Task: estimate the DFT (PBEsol) result for rock-salt BaS (Fm-3m).
Answer: crystallographic density D_x 4.434 g/cm³, mean nearest-neighbor separation 3.165 Å, a-axis length 6.331 Å and mean distance d_avg of the 6 nearest atoms from the Ba site 3.165 Å
Experiment gives it a density of 4.25 g/cm³ (cubic, 298 K) and a = 6.387 Å (rock-salt).

Q: What does DFT (PBEsol) give for anduoite (ruthenium diarsenide)?
A: The a-axis length is 5.431 Å, the b-axis lattice constant is 6.171 Å, the unit cell dimension c is 2.967 Å, the crystallographic density D_x is 8.380 g/cm³ and the mean nearest-neighbor separation is 2.435 Å.
In the lab, it shows a = 5.41, b = 6.17 Å (on the paper's own axes) and a density of 8.25 g/cm³ (anduoite (marcasite type)).

Task: estimate the DFT (PBE) result for Os (P63/mmc) (at 1.5 GPa).
Answer: ρλ figure of merit for basal-plane transport 6.465 10⁻¹⁶ Ω m² and product of resistivity and electron mean free path along the c direction 4.372 10⁻¹⁶ Ω m²

Q: What does PET-MAD-S 1.6 (machine-learned potential) give for zinc blende aluminium phosphide (under biaxial strain of +2% in the (001) plane)?
A: The energy difference ΔE with respect to the unstrained lattice is 6.155 meV atom⁻¹ and the avg. in-plane stress (+ = tension) is 2.342 GPa.

Q: What does MACE-MPA-0 (machine-learned potential) give for A15 V3Ir (Pm-3n)?
A: The lowest zone-centre optic mode frequency (negative when imaginary) is 67.88 1/cm.

Task: estimate the DFT (PBEsol) result for zinc-blende CdTe (F-43m).
Answer: harmonic mean of the directional hole effective masses 0.136 m₀, Hill-averaged shear modulus G_H 13.89 GPa, polycrystalline Young's modulus (Hill) 37.48 GPa, C11 52.61 GPa, C12 35.93 GPa and C44 19.55 GPa
Experiment gives it a hole mass of 0.72 mₑ (of the heavy hole), a shear modulus of 14.2 GPa, a Young's modulus of 36.5 GPa (polycrystal, 298 K, hot-pressed), a C11 of 53 GPa (zincblende), a C12 of 36.9 GPa (300 K) and a C44 of 19.94 GPa (zincblende, 298 K).

Task: estimate the DFT (r2SCAN) result for bcc barium metal (4.5 GPa).
Answer: mean Fermi velocity ⟨v_F⟩ 5.031 10⁵ m/s, Drude plasma energy ħω_p averaged over directions 4.232 eV and product of resistivity and electron mean free path, averaged over directions 15.21 10⁻¹⁶ Ω m²

Q: What does PET-OMAD-S (machine-learned potential) give for CdPbS2 (P-4m2)?
A: The atomic volume is 29 Å³/atom.

Q: What does HSE06@PBE give for NaCl-type calcium monotelluride?
A: The theoretical lowest direct bandgap is 3.573 eV.

Q: What does GW (G₀W₀@PBE) give for zinc blende ZnS?
A: The theoretical energy band gap is 3.4 eV.
In experiments on it, the band gap is 3.66 eV (β).

Task: estimate the AM05 result for hcp Re (P63/mmc) (+1.2% biaxial strain in the (0001) plane).
Answer: electronic density of states near the Fermi level (within about 0.2 eV) 0.839 states/eV per atom, Drude plasma energy ħω_p averaged over directions 7.497 eV, basal-plane Drude plasma energy ħω_p 6.900 eV, unscreened plasma frequency along c 8.568 eV, product of resistivity and electron mean free path, averaged over directions 5.785 10⁻¹⁶ Ω m² and ρλ figure of merit for basal-plane transport 6.710 10⁻¹⁶ Ω m²

Q: What does DFT (PBEsol) give for SrMgSi (P-6m2) (same cell size and shape as SrAlSi)?
A: The ρλ figure of merit for basal-plane transport is 31.24 10⁻¹⁶ Ω m² and the product of resistivity and electron mean free path along the c direction is 54.83 10⁻¹⁶ Ω m².

Q: What does DFT (PBEsol) give for LaIrSi3 (I4mm)?
A: The atomic volume is 18 Å³/atom.
Measurements on it find a volume of 17.99 Å³/atom (diffraction).

Q: What does DFT (PBEsol) give for calcium magnesium nitride (CaMg2N2) (P-3m1)?
A: The atomic volume is 13 Å³/atom.

Q: What does DFT (r2SCAN) give for W7Mo (Pm-3) (remark: doubtful)?
A: The electronic density of states near the Fermi level (within about 0.2 eV) is 0.289 states/eV per atom.

Task: estimate the MS2 result for AgMo (P4/nmm).
Answer: electronic density of states near the Fermi level (within about 0.2 eV) 0.726 states/eV per atom